Computed values

formula; space group; functional; remark; result; measured
MgBeTeS; P3m1; hybrid DFT (HSE06); -; "calculated Eg (direct) 3.17 eV; D_calc 3.51 g/cm³; formation energy with respect to competing phases 84 meV atom⁻¹"; -
trigonal ordered Hf0.5Zr0.5Cl3; P31m; hybrid DFT (HSE06); -; calculated Eg (direct) 1.15 eV; -
monoclinic ordered PdBr0.4Cl1.6; C2/m; hybrid DFT (HSE06); -; calculated Eg (direct) 2.08 eV; -
orthorhombic K4CuAlTe4; I222; hybrid DFT (HSE06); -; calculated Eg (direct) 2.89 eV; -
orthorhombic Tl5Nb2S4Cl9; Immm; DFT (PBE); -; calculated Eg (direct) 1.62 eV; -
orthorhombic NiCoFeO4; Imma; hybrid DFT (HSE06); -; "calculated Eg (direct) 1.47 eV; D_calc 5.53 g/cm³; formation energy with respect to competing phases 41 meV atom⁻¹"; -
AgAlO2; Pna21; hybrid DFT (HSE06); -; calculated Eg (direct) 2.66 eV; -
triclinic Tl3CdSbO5; P-1; r2SCAN+rVV10; -; calculated Eg (direct) 2.07 eV; -
double perovskite Sr2InTaO6; -; hybrid DFT (HSE06); -; calculated Eg (direct) 6.01 eV; band gap = 3.84 eV (powder, diffuse reflectance)
NaBaSb; P63/mmc; HSEsol; -; "calculated Eg (direct) 1.10 eV; D_calc 4.61 g/cm³; formation energy with respect to competing phases 43 meV atom⁻¹"; -
tetragonal Rb4OBr2; I4/mmm; hybrid DFT (HSE06); -; calculated Eg (direct) 1.71 eV; -
monoclinic Bi2NiTiO6; Pc; r2SCAN+U; -; calculated Eg (direct) 2.89 eV; -
monoclinic Cd3(AsO4)2; C2/m; DFT (r2SCAN); -; calculated Eg (direct) 2.09 eV; -
cubic Cs4Na5Sb3; P-43m; hybrid DFT (HSE06); -; calculated Eg (direct) 0.51 eV; -
rhombohedral Rb2SmTiSe4; R-3m; hybrid DFT (HSE06); 4f levels left out; calculated Eg (direct) 2.36 eV; -
hexagonal Hf2N2S; P6_3/mmc; hybrid DFT (HSE06); -; calculated Eg (direct) 2.94 eV; -
monoclinic CsSr2ReO6; P2_1; DFT (r2SCAN); -; calculated Eg (direct) 2.28 eV; -
cubic Y3Au3Bi4; I-43d; hybrid DFT (HSE06); -; calculated Eg (direct) 0.88 eV; -
orthorhombic Ba2BiCuSe4; Cmc2_1; r2SCAN+rVV10; -; calculated Eg (direct) 1.38 eV; -
rhombohedral ZnAl3TiN5; R3m; hybrid DFT (HSE06); -; "calculated Eg (direct) 2.60 eV; D_calc 4.20 g/cm³; formation energy with respect to competing phases 27 meV atom⁻¹"; -
rhombohedral CaSn(BO3)2; R-3; hybrid DFT (HSE06); -; "calculated Eg (direct) 6.29 eV; calculated Eg (with SOC) 5.91 eV; D_calc 4.15 g/cm³; formation energy with respect to competing phases -13 meV atom⁻¹"; density = 4.22 g/cm³ (nordenskioldine, dolomite type, calculated from cell, X-ray)
cubic BeThO3; Pm-3m; hybrid DFT (HSE06); -; calculated Eg (direct) 4.02 eV; -
vacancy-ordered double perovskite Cs2WCl6; -; r2SCAN+U+rVV10; -; calculated Eg (direct) 1.79 eV; -
monoclinic Li6NIBr2; C2/m; hybrid DFT (HSE06); -; calculated Eg (direct) 3.61 eV; -
rhombohedral K4SeS2; R-3m; DFT (r2SCAN); -; calculated Eg (direct) 2.03 eV; -
ZnInGaTe4; I-4; hybrid DFT (HSE06); -; calculated Eg (direct) 1.79 eV; -
tetragonal Rb2Cu2TiS4; P4_2/mcm; hybrid DFT (HSE06); -; calculated Eg (direct) 2.99 eV; -
RbCoF4; Cm; r2SCAN+U; -; calculated Eg (direct) 1.87 eV; -
orthorhombic Ba2BiInTe5; Cmc2_1; hybrid DFT (HSE06); -; calculated Eg (direct) 1.48 eV; -
Han purple (BaCuSi2O6); I4/mmm; hybrid DFT (HSE06); -; calculated Eg (direct) 4.34 eV; -
hexagonal Ac3NS3; P6_3/m; hybrid DFT (HSE06); -; calculated Eg (direct) 2.86 eV; -
monoclinic Pb2YSbO6; C2/c; hybrid DFT (HSE06); -; "calculated Eg (direct) 4.02 eV; D_calc 8.28 g/cm³; formation energy with respect to competing phases 27 meV atom⁻¹"; -